Simulation summary

CNTSe in P1 | DFT-r2SCAN | computed least direct gap 0.37 eV | computed band gap with spin-orbit coupling 0.25 eV [experiment: Cu2NiSnSe4 (I-4): band gap 1.1 eV (powder, diffuse reflectance)]